Computed values

1. ordered Mo0.75W0.25S2 [Imm2], +1% strain applied along the [100] axis: PBE+D3(BJ) calculated band gap 0.79 eV
2. AlGaIn2N4 [Pm], (010)-plane biaxial strain: +3%: MACE-MPA-0 (machine-learned potential) energy relative to the unstrained cell 20.64 meV/atom, mean in-plane stress, positive in tension 8.121 GPa
3. Hf4C3N [Cmmm], +1.5% strain applied along the [100] axis: PET-OMAD-S (machine-learned potential) volume 12.1 Å³ per atom
4. TlAgI2 [I4/mcm], (001)-plane biaxial strain: +0.5%: SevenNet-0 (machine-learned potential) (remark: without LO-TO splitting) highest zone-center phonon 105 cm⁻¹
5. ilmenite-type NiMnO3 [R-3], +4.5% strain applied along the [1-100] axis: PW91 (remark: not the ground state; doubtful) electron effective mass 2.31 electron masses
6. PbBa3S4 [Pm-3m]: r2SCAN volume 31.9 Å³ per atom
7. ordered NbAs0.5P0.5 [Imm2], -1.5% strain applied along the [010] axis: PBEsol energy relative to the unstrained cell 2.529 meV/atom, uniaxial stress, positive in tension -3.087 GPa
8. GeSi3O8 [Cmmm]: PBE0 calculated band gap 6.75 eV
9. TiO2(B) [C2/m], -0.75% biaxial strain in the (100) plane: GFN1-xTB (tight binding) calculated smallest direct gap 2.134 eV; vs experimental value: unstrained TiO2 (anatase, I41/amd): smallest direct gap 3.5 eV
10. tetragonal perovskite TiPbO3, 16 GPa: PBEsol (remark: doubtful) hole mass (harmonic mean over directions) 0.387 m_e
11. CdZnSeS [Pmm2], -3% biaxial strain in the (001) plane: GW (G0W0 from PBE) calculated band gap 1.58 eV; vs experimental value: Cd0.5Zn0.5S0.5Se0.5 (wurtzite, P63mc): band gap 2.45 eV (film, 300 K, optical transmission)
12. GaIn2PAs2 [Immm]: PET-OMat-S (machine-learned potential) lowest optical phonon at the zone centre (negative if imaginary) -125.7 cm⁻¹